Simulation summary

Within DFT (PBEsol), monoclinic Mg2Ge2PBi3 (C2) is found to have a mean atomic volume of 30 Å³/atom.
Ba3Ca3BiSb2H3 (R32) was studied in SevenNet-0 (machine-learned potential), where its mean atomic volume equals 30 Å³/atom.
fluorite-type SrCl2 (Fm-3m) (+2.4% biaxial strain in the (111) plane) was studied in PET-OMat-S+D3(BJ) (machine-learned potential), where its mean atomic volume equals 29 Å³/atom. As measured, unstrained SrCl2 (Fm-3m) has a volume of 28.23 Å³/atom (diffraction).
trigonal Pt2CuB (P-3m1) was studied in HSE06 hybrid DFT, where its mean atomic volume equals 13 Å³/atom.
Within WC, rhombohedral Nb3V3Ir2 (R32) is found to have a mean atomic volume of 15 Å³/atom.
orthorhombic CaPtGe (Imm2) was studied in DFT (PBEsol), where its mean atomic volume equals 19 Å³/atom. In the lab, CaPtGe (Pnma) shows a volume of 19.59 Å³/atom (diffraction).
Within PBE0, monoclinic ordered In0.75Al0.25P0.25As0.75 (Cm) is found to have a mean atomic volume of 26 Å³/atom.
Within DFT (PBEsol), tetragonal IrPt3 (P4/mmm) is found to have a mean atomic volume of 15 Å³/atom.